Simulation summary

At the r2SCAN level, a 2D sheet of VSnS₃Se (P2₁/m) (layer count 2) shows an electron work function of 5.90 eV.

At the PBE level, a neutral vacant Si site (Va_Si) (site 1 of 7) in Ge₃Si₇ (Cm) (30 atoms per supercell) shows an average displacement of first-nearest-neighbor atoms away from the defect site of -0.242 Å and a largest displacement magnitude among host-lattice atoms of 0.402 Å.

At the PET-OMat-S+D3(BJ) (machine-learned potential) level, a neutral vacant Al site (Va_Al) (6-fold site) in aluminum oxide (R3m) (35-atom cell, Al-rich growth conditions) shows a defect formation enthalpy ΔH_f of 11.49 eV.

At the r2SCAN level, NiRu (P4/mmm) shows an electronic density of states near the Fermi level (within about 0.2 eV) of 1.187 states/eV per atom and an average electron speed at the Fermi level of 4.258 10⁵ m/s.

Measurements on GaTe (P63/mmc) find a smallest direct gap of 1.45 eV (film, optical transmission). At the r²SCAN+D3(BJ) level, a sheet of hexagonal GaTe (P63/mmc) (3 layers) shows a calculated bandgap of 0.95 eV.

According to MACE-MPA-0 (machine-learned potential), MnCoSn₂ (Fm3̄m) (remark: not the ground state) has a V/N of 17.6 Å³ per atom.

At the PET-OMat-S (machine-learned potential) level, neutral interstitial Li (Liᵢ) in GeSi₅ (C2/m) (36-atom cell, Ge-rich growth conditions) shows a defect formation enthalpy ΔH_f of 0.00 eV.

According to WC, the Sn₄GeSeTe₄(112̄0) surface (R3m) (slab thickness = 6.5 Å) has a valence band maximum below the vacuum level of 4.73 eV.

At the MACE-MPA-0 (machine-learned potential) level, a neutral Sc vacancy in ScGe2SbTe5 (P3m1) (36-atom cell, from the pure elements) (remark: doubtful: it includes the strain energy of another functional's geometry) shows a defect formation enthalpy ΔH_f of 3.59 eV.

At the PBEsol level, the SiSn(100) surface (Imm2) (H-capped slab of thickness 6.3 Å) shows a surface formation energy with respect to the bulk and H₂ molecules of 0.241 J/m^2.

At the MACE-MPA-0 (machine-learned potential) level, V substituting for Ti in Hf2TiSe6 (P-3m1) (1 in 4) (remark: doubtful: it includes the strain energy of another functional's geometry) shows a substitutional energy of 1.43 eV.

According to PET-MAD-S 1.6 (machine-learned potential), PbSi3Ge4 (P-43m) has a formation energy from the elements of 0.13 eV atom⁻¹.